We ran r2SCAN meta-GGA on CsRb₂LaI₆ in #146 (remark: without LO-TO splitting) and found that its highest optical phonon frequency at Γ is 129 cm^-1.
We ran r2SCAN meta-GGA on Ge₇Si in #8 ([100]–[010] shear strain: +4.5%) (remark: without LO-TO splitting) and found that its highest optical phonon frequency at Γ is 394 cm^-1.
When Al4AsP3 in P3m1 is calculated with PET-OMAD-S (machine-learned potential) (remark: without LO-TO splitting), the highest optical phonon frequency at Γ is 443 cm^-1.
We ran SevenNet-0 (machine-learned potential) on CrRh₄ in #87 (remark: without LO-TO splitting) and found that its highest optical phonon frequency at Γ is 202 cm^-1.
We ran HSE06 hybrid DFT on Rb2NaCaF6 in Fm-3m (at 12 GPa) (remark: without LO-TO splitting) and found that its highest optical phonon frequency at Γ is 545 cm^-1.
We ran PET-MAD-S 1.6+D3(BJ) (machine-learned potential) on ZnSnBr₆ in #148 (remark: without LO-TO splitting) and found that its highest optical phonon frequency at Γ is 198 cm^-1.
We ran PET-OMAD-S (machine-learned potential) on BeCdSn₂Sb₄ in #82 (remark: without LO-TO splitting) and found that its highest optical phonon frequency at Γ is 453 cm^-1.
We ran DFT (PBEsol) on stannite Cu2HgGeS4 in I-42m (+1% biaxial strain in the (110) plane) (remark: without LO-TO splitting) and found that its highest optical phonon frequency at Γ is 361 cm^-1.
When YScAlN3 in P3m1 is calculated with N12 (remark: without LO-TO splitting), the highest optical phonon frequency at Γ is 656 cm^-1.
When W2GaC in P63/mmc is calculated with HSE12 (remark: without LO-TO splitting), the highest optical phonon frequency at Γ is 660 cm^-1.
We ran DFT (PBEsol) on AcZn2VN4 in I-42m (+2% uniaxial strain along [001], other dimensions held) (remark: without LO-TO splitting) and found that its highest optical phonon frequency at Γ is 771 cm^-1.
When Cs2TiCl4Br2 in C2/m is calculated with vdW-DF2 (remark: without LO-TO splitting), the highest optical phonon frequency at Γ is 291 cm^-1.
When InGa2B2P5 in R3m is calculated with PET-MAD-S 1.6 (machine-learned potential) (remark: without LO-TO splitting), the highest optical phonon frequency at Γ is 724 cm^-1.
When BaMg₂Pt in #160 is calculated with MACE-MPA-0 (machine-learned potential) (remark: without LO-TO splitting), the highest optical phonon frequency at Γ is 294 cm^-1.
We ran DFT (PBEsol) on Ca₂AgZn in #123 (remark: without LO-TO splitting) and found that its highest optical phonon frequency at Γ is 196 cm^-1.
We ran BLYP on GaSb (gallium antimonide) ([110]–[001] shear strain: +4.5%) (remark: without LO-TO splitting) and found that its highest optical phonon frequency at Γ is 197 cm^-1. Experimentally, GaSb (F-43m) has a highest zone-centre phonon of 226 cm⁻¹ (by Raman scattering, on a bulk sample).
When AlIn₃NP₃ in #8 ([100]–[010] shear strain: +2.4%) is calculated with DFT (PBEsol) (remark: without LO-TO splitting), the highest optical phonon frequency at Γ is 651 cm^-1.
When TiPtCu in #187 is calculated with HSE06 hybrid DFT (remark: without LO-TO splitting), the highest optical phonon frequency at Γ is 241 cm^-1.
We ran r2SCAN meta-GGA on CaScLi₂Ga₂ in #164 (remark: without LO-TO splitting) and found that its highest optical phonon frequency at Γ is 408 cm^-1.
When HgTlAlSeTe₃ in #1 is calculated with PET-OMAD-S (machine-learned potential) (remark: without LO-TO splitting), the highest optical phonon frequency at Γ is 335 cm^-1.
We ran HSE06 hybrid DFT on Y₂SiSe in #123 (remark: without LO-TO splitting) and found that its highest optical phonon frequency at Γ is 282 cm^-1.
We ran DFT (PBEsol) on Ca₂RuGa₃ in #166 (remark: without LO-TO splitting) and found that its highest optical phonon frequency at Γ is 242 cm^-1.
We ran DFT (PBEsol) on Tl₂HgSiSe₄ in #121 ((100) plane strained biaxially by +3%, remaining dimensions unchanged) (remark: without LO-TO splitting) and found that its highest optical phonon frequency at Γ is 383 cm^-1.
When hexagonal close-packed iridium is calculated with vdW-DF-cx (remark: without LO-TO splitting), the highest optical phonon frequency at Γ is 202 cm^-1.
We ran DFT (PBEsol) on Hf₂Ta₂C₃N in #47 (remark: without LO-TO splitting) and found that its highest optical phonon frequency at Γ is 712 cm^-1.
We ran DFT (PBEsol) on InGa4P2As3 in R3m (remark: without LO-TO splitting) and found that its highest optical phonon frequency at Γ is 366 cm^-1.
When YLu₃Sb₂Se₂ in #8 is calculated with DFT (PBEsol) (remark: without LO-TO splitting), the highest optical phonon frequency at Γ is 188 cm^-1.
We ran DFT (PBEsol) on ScSi2NbO8 in I-4 (remark: without LO-TO splitting) and found that its highest optical phonon frequency at Γ is 874 cm^-1.
We ran DFT (PBEsol) on Cu₃NiAl₈ in #221 (using the NiPt₃Al₈ cell parameters) (remark: without LO-TO splitting) and found that its highest optical phonon frequency at Γ is 294 cm^-1.
We ran r2SCAN meta-GGA on sulvanite-type copper vanadium telluride (remark: without LO-TO splitting) and found that its highest optical phonon frequency at Γ is 291 cm^-1.
We ran MACE-MPA-0 (machine-learned potential) on CsVCl₆ in #216 (remark: without LO-TO splitting) and found that its highest optical phonon frequency at Γ is 318 cm^-1.
We ran HSE06 hybrid DFT on rock-salt tantalum monoxide (using the TaC cell parameters) (remark: without LO-TO splitting) and found that its highest optical phonon frequency at Γ is 235 cm^-1.